Calculated properties

We ran BLYP on cubic GdB6 (space group Pm-3m, No. 221) and found that its polycrystalline shear modulus G is 97.0 GPa, its Young's modulus (isotropic average) is 242 GPa, its effective isotropic Poisson ratio is 0.248, its C11 is 440 GPa, its C12 is 20.3 GPa and its C13 is 20.3 GPa. As measured, it has a Young's modulus of 209 GPa (polycrystal, 96.7% dense), a C11 of 467 GPa (single crystal, 200 K, ultrasonic) and a C12 of 51 GPa (single crystal, 200 K, ultrasonic).

We ran revPBE+D3 on skutterudite CoP3 and found that its cell volume per atom is 13.7 Å³ per atom. Experiment gives it a volume of 14.33 Å³/atom (diffraction).

When cubic CaZrO3 (space group Pm-3m) is calculated with BEEF-vdW, the cell volume per atom is 14.3 Å³ per atom. Experiment gives CaZrO3 (Pm-3m) a volume of 12.99 Å³/atom (diffraction).

We ran PBE on Cu3N (space group Pm-3m) (remark: the highest polar mode's) and found that its ωTO(Γ) is 626 1/cm.

We ran BLYP on orthorhombic K2CrO4 (space group Pnma, No. 62) (remark: it relaxed far from the starting structure; without LO-TO splitting) and found that its highest Γ-point phonon frequency is 912 1/cm.

We ran PBE0 on Pd2Si (space group P-62m) and found that its lattice constant a is 6.446 Å and its cell length c is 3.499 Å. As measured, Pd2Si (P-62m) has a = 6.49, c = 3.45 Å (C22 type).

When D03 Fe3Ga is calculated with PBEsol, the spin moment at the Fe site is 2.39 Bohr magnetons. When it is measured, the ordered moment is 1.7 μB (for Fe).

We ran PBE0 on β-Bi2Mo2O9 (remark: of the electrons alone, at long wavelengths) and found that its n is 2.11 and its birefringence is 0.0319.

We ran r2SCAN+rVV10 on double perovskite Ba2YTaO6 (space group Fm-3m, No. 225) and found that its calculated band gap is 4.01 eV. Experiment gives it a band gap of 4.6 eV (powder, diffuse reflectance).

We ran r2SCAN on chalcostibite CuSbS2 (space group Pnma, No. 62) (remark: without LO-TO splitting) and found that its highest Γ-point phonon frequency is 340 1/cm. In the lab, CuSbS2 (orthorhombic chalcostibite, Pnma) shows a highest zone-centre phonon of 332 cm⁻¹ (film, Raman spectroscopy).

We ran LAK on spinel FeCr2S4 (space group Fd-3m, No. 227) (remark: in its own antiferromagnetic order) and found that its net magnetic moment μ is 0.00 Bohr magnetons per atom. As measured, FeCr2S4 (Fd-3m) has a saturation moment per atom of 0.214 μB (spinel).

We ran r2SCAN on rocksalt NaCl and found that its calculated band gap is 6.03 eV. Experimentally, it has a band gap of 8.81 eV.

When TbScO3 (space group Pnma) is calculated with optB88-vdW, the cell volume per atom is 12.4 Å³ per atom. In the lab, TbScO3 (Pnma) shows a volume of 12.39 Å³/atom (diffraction).

We ran optB86b-vdW on trigonal Rb3Sb2Br9 (space group P-3m1, No. 164) and found that its cell volume per atom is 35.7 Å³ per atom. When it is measured, the volume is 37.89 Å³/atom (diffraction).

We ran LAK on rocksalt BaSe and found that its lattice constant a is 6.714 Å. Measurements on BaSe (Fm-3m) find a = 6.59 Å (rock salt).

When orthorhombic Ba2InSbSe5 (space group Cmc2_1, No. 36) (cell and ions relaxed in r2SCAN+rVV10) is calculated with evGW0, the calculated band gap is 1.85 eV. Experimentally, it has a band gap of 1.92 eV (powder).

We ran LAK on hexagonal EuIn2As2 (space group P6_3/mmc, No. 194) and found that its cell volume per atom is 29.4 Å³ per atom. Experimentally, EuIn2As2 (P63/mmc) has a volume of 27.42 Å³/atom (90 K, diffraction).

When delafossite CoPdO2 (space group R-3m, No. 166) is calculated with B3LYP, the cell volume per atom is 10.6 Å³ per atom.

We ran revPBE+D3 on rocksalt LiBr (space group Fm-3m, No. 225) and found that its polycrystalline shear modulus G is 23.7 GPa, its Young's modulus (isotropic average) is 57.2 GPa, its effective isotropic Poisson ratio is 0.205, its C11 is 64.4 GPa, its C12 is 16.3 GPa and its C13 is 16.3 GPa. Experimentally, it has a shear modulus of 15.02 GPa (NaCl structure, polycrystal, 298 K, Voigt-Reuss-Hill average of single-crystal constants, from single-crystal elastic constants), a Young's modulus of 37.67 GPa (NaCl structure, polycrystal, 298 K, Voigt-Reuss-Hill average of single-crystal constants, from single-crystal elastic constants), a Poisson's ratio of 0.259 (rock salt, 300 K, Hill average of single-crystal elastic constants, ultrasonic pulse), a C11 of 39.4 GPa (single crystal, 298 K) and a C12 of 18.8 GPa (rock salt, single crystal).

We ran HSE06 on L10 FePt (space group P4/mmm, No. 123) (remark: in its own antiferromagnetic order) and found that its net magnetic moment μ is 0.00 Bohr magnetons per atom. When it is measured, the net moment is 1.7 μB/atom.

When tetragonal SrC2 is calculated with LDA, the cell volume per atom is 17.8 Å³ per atom. Experiment gives SrC2 (I4/mmm) a volume of 19.09 Å³/atom (diffraction).

When orthorhombic TiOCl (space group Pmmn, No. 59) is calculated with LDA, the polycrystalline shear modulus G is 35.0 GPa, the Young's modulus (isotropic average) is 83.9 GPa, the effective isotropic Poisson ratio is 0.199, the C11 is 163 GPa, the C12 is 4.9 GPa and the C13 is 18.3 GPa.

We ran HSE06 on β-GaS and found that its lattice constant a is 3.599 Å and its cell length c is 17.284 Å. When it is measured, a = 3.585 Å (GaS type).

When TmAu3 (space group Pmmn) is calculated with HSE06+D3, the heat of formation is -0.78 eV per atom.